First-principles data

formula & symmetry & case & functional & remark & result & experiment \\
\hline
BiI4Tl & Cmmm & - & GGA-PBEsol & - & mean electron effective mass 0.29 electron masses & - \\
GePd2Pt2Si3 & Pm & - & PET-OMAD-S (machine-learned potential) & - & lowest optical phonon at the zone centre (negative if imaginary) 60.28 cm⁻¹ & - \\
Li2SbNbO6 & P4/mmm & - & GGA-PBEsol & - & density 4.493 g/cm³; mean distance to the nearest neighbour 2.115 Å; lattice constant a 3.921 Å; lattice constant c 7.801 Å; mean distance from the Li site to its 12 nearest neighbours 2.768 Å & - \\
beta-elemental tin & - & - & PET-OMAD-S (machine-learned potential) & - & lowest optical phonon at the zone centre (negative if imaginary) 40.87 cm⁻¹ & - \\
Sn2Si3C5 & Cm & - & r2SCAN+D3(BJ) & - & calculated band gap 1.38 eV & - \\
Zn2Sn2P3As & C2 & -1% biaxial strain in the (010) plane & GGA-PBEsol & - & lattice constant a 12.60 Å; lattice constant b 5.725 Å; lattice constant c 5.624 Å; density 4.904 g/cm³; mean distance to the nearest neighbour 2.401 Å; shortest distance from P to its first shell of neighbours 2.347 Å & - \\
Fe3MnNiPt & P4mm & (001) in-plane biaxial strain of -1.5% & GGA-PBEsol & doubtful & strain normal to the (001) plane 1.390 % & - \\
Ba2TiSnO6 & P4/mmm & +1.6% biaxial strain in the (100) plane, other dimensions held & GGA-PBEsol & - & mean distance to the nearest neighbour 2.184 Å; shortest distance from Sn to its first shell of neighbours 2.034 Å; longest distance from Sn to its first shell of neighbours 2.140 Å & - \\
S2Sb6Se3Te4 & Cm & - & PBE+D3(BJ) & - & volume 27.8 Å³ per atom & - \\
ReO3-type tungstic oxide & - & using the ReO3 cell parameters & PET-MAD-S 1.6 (machine-learned potential) & - & bulk modulus 273 GPa & unstrained WO3 (P21/c): bulk modulus 27 GPa \\
Ni2PdPt & R-3m & - & GGA-PBE & - & density of states within about 0.2 eV of the Fermi level 1.534 states/eV per atom; mean Fermi velocity 2.857 10⁵ m/s; spin polarisation near the Fermi level -73.23 %; largest spin moment on one atom 0.796 μB; Drude plasma energy (mean over directions) 6.377 eV; Drude plasma energy (in the basal plane) 6.658 eV & - \\
B3BaLiS6 & Cc & (001) in-plane biaxial strain of +1% & PET-OMat-S (machine-learned potential) & - & volume 23.6 Å³ per atom & unstrained B3BaLiS6 (Cc): volume 22.00 Å³/atom (diffraction) \\